Simulation summary

According to PET-OMat-S (machine-learned potential), beta-SrSi₂ has a ΔH_f of -0.37 eV per atom. Measurements on it find a formation enthalpy of -120.9 kJ/mol (298 K, Knudsen effusion mass spectrometry and weight loss). At the r2SCAN level, SnPd₅ in #12 ((010) plane strained biaxially by +3%) shows a lattice constant a of 8.948 angstrom, a lattice parameter b of 3.864 angstrom, a unit-cell parameter c of 5.740 angstrom, a density of 11.37 g/cm³, a mean NN distance of 2.767 angstrom and a shortest Pd–X distance (X in the first shell) of 2.751 angstrom.